We ran DFT (PBE) on a two-dimensional structure of NbS4W (under an in-plane biaxial strain of +0.8%) and found that its density of states within about 0.2 eV of the Fermi energy is 0.435 states/eV per atom, its elastic strain energy is 1.454 meV/atom and its mean in-plane 2D stress (positive = tensile) is 1.209 N/m.
When Cs2LiO4V (space group Cmc21, no. 36) ((001) in-plane biaxial strain of +1%) is calculated with DFT (PBEsol), the cell volume per atom is 18.8 Å3/atom. In the lab, unstrained Cs2LiO4V (Cmc21) shows a volume of 19.02 Å³/atom (diffraction).
When γ-GaSe (space group R3m) is calculated with HSE06@PBE, the calculated E_gap is 1.69 eV. Measurements on GaSe (R3m) find a band gap of 2.0 eV.
We ran PBE+D3(BJ) on InB5N6 (space group Amm2) and found that its cell volume per atom is 10.4 Å3/atom.
When Ge5Si3 (space group P3m1) (at 2 GPa) is calculated with GFN1-xTB (tight binding), the lowest zone-centre optic mode frequency (negative when imaginary) is 43.45 1/cm.
We ran SevenNet-l3i5 (machine-learned potential) on HfNbO4 (space group P21/c, no. 14) and found that its lowest zone-centre optic mode frequency (negative when imaginary) is 69.77 1/cm.
When Co4NbTi (space group F-43m, no. 216) is calculated with DFT (PBE) (remark: doubtful: it includes the strain energy of another functional's geometry), the enthalpy of formation is -0.19 eV/atom.
When Al16Co7Mn6 (space group Fm-3m, no. 225) is calculated with DFT (PBE), the magnetic moment is 0.47 μB/atom.
When Cs6CoZnCl10 (space group I-42m) (-2.4% uniaxial strain along [110], other dimensions held) is calculated with revPBE, the largest atomic spin magnetic moment is 2.427 μ_B.
We ran SevenNet-0 (machine-learned potential) on ordered W0.125Mo0.875N (space group P2/m, no. 10) ((100) in-plane biaxial strain of +1%) and found that its cell volume per atom is 10.3 Å3/atom.
We ran DFT-LDA on AsBiClCu (space group R3m, no. 160) and found that its calculated lowest direct bandgap is 0.576 eV.
We ran BLYP on Co2OS (space group P-6m2, no. 187) (under 2.5 GPa pressure) and found that its mean Fermi speed is 1.793 10⁵ m/s.
When rock-salt NbC (space group Fm-3m) (on the lattice of NbN) is calculated with MACE-MPA-0 (machine-learned potential), the isotropic aggregate V_P is 9.079 km/s, the shear sound speed (polycrystalline) is 4.970 km/s and the Debye temperature Θ_D from the average sound velocity is 741.5 K. In the lab, unstrained NbC (Fm-3m) shows a Debye temperature of 790 K (calorimetric, T³ term of the low-temperature heat capacity).
We ran PET-MAD-S 1.6 (machine-learned potential) on InBSbAs (space group R3m) and found that its cell volume per atom is 22.3 Å3/atom.
We ran PBE+D3(BJ) on AsGaInP (space group Pmm2, no. 25) ((100) in-plane biaxial strain of -1%) and found that its elastic strain energy is 2.059 meV/atom and its mean in-plane stress σ_∥ (positive = tensile) is -1.369 GPa.
We ran DFT (PBE) on Hg4S2SeTe (space group P3m1, no. 156) ((11-20) in-plane biaxial strain of -3%) and found that its cell volume per atom is 29.6 Å3/atom.
We ran DFT (PBE) on MnNi9Pt2 (space group P4/mmm, no. 123) and found that its density of states within about 0.4 eV of the Fermi energy is 1.330 states/eV per atom, its spin polarization near the Fermi level is -42.21 % and its largest atomic spin magnetic moment is 3.376 μ_B.
When cubic CsSnBr3 (space group Pm-3m) (+2% uniaxial strain along [110]) is calculated with PBE+D3(BJ) (remark: without LO-TO splitting), the highest phonon wavenumber at q = 0 (without LO–TO splitting) is 52 1/cm.
When AlLaNb2O8 (space group Cm, no. 8) is calculated with MACE-MPA-0 (machine-learned potential) (remark: doubtful: it relaxed to a cell whose proportions differ from the given one's by over 8%), the incompressibility is 127 GPa.
We ran r2SCAN meta-GGA on lanthanum tantalate (space group P-4m2, no. 115) and found that its calculated lowest direct bandgap is 3.099 eV.
When ordered Sn0.25Ge0.75Te (space group C2/m, no. 12) (uniaxial strain ε = -2.4% along [100]) is calculated with PBE0 (remark: doubtful: the k-points may have missed a band edge, or a crossing of bands), the calculated E_gap is 0.50 eV.
We ran DFT (PBEsol) on SSe2Sn3 (space group Cmmm, no. 65) (applied [100]–[001] shear of +3.6%) and found that its elastic strain energy is 1.874 meV/atom and its stress in shear is 0.652 GPa.
We ran LDA (VWN) on zinc-blende Si0.5Ge0.5 (remark: doubtful: it includes the strain energy of another functional's geometry) and found that its total-energy difference E − E_Imm2 is -1.28 meV/atom.
We ran DFT (PBEsol) on CaCu2Se4Sn (space group I-42m, no. 121) (remark: without LO-TO splitting) and found that its highest phonon wavenumber at q = 0 (without LO–TO splitting) is 230 1/cm.
We ran DFT (PBE) on AlMoNiW (space group F-43m, no. 216) and found that its incompressibility is 206 GPa.
We ran DFT-LDA on 2H-tin(IV) sulfide (space group P-3m1, no. 164) ((0001) in-plane biaxial strain of +0.5%) and found that its calculated E_gap is 0.99 eV. As measured, unstrained SnS2 (berndtite, P-3m1) has a band gap of 2.1 eV.
We ran PET-OMat-S (machine-learned potential) on O3VY (space group Pm-3m, no. 221) (remark: without LO-TO splitting) and found that its highest phonon wavenumber at q = 0 (without LO–TO splitting) is 733 1/cm.
When ScGaO3 (space group R3c) is calculated with DFT (PBEsol), the calculated lowest direct bandgap is 3.971 eV.
When a two-dimensional structure of molybdenum disulphide is calculated with r2SCAN+rVV10+SOC, the E_vac − E_VBM is 6.13 eV.
When Ga2AsSb (space group P3m1) (+3% biaxial strain in the (0001) plane) is calculated with DFT (PBE), the relative change in the (0001) interplanar spacing is -1.077 %.
When As3Ga2In3P2 (space group R3m, no. 160) is calculated with r2SCAN+rVV10, the cell volume per atom is 24.8 Å3/atom.
When CHfN2Zr2 (space group P3m1, no. 156) (in the Ti2HfCN2 lattice) is calculated with DFT (PBEsol), the nearest-neighbor distance averaged over all atoms is 2.166 angstrom and the mean Zr-site bond distance (CN = 6) is 2.178 angstrom.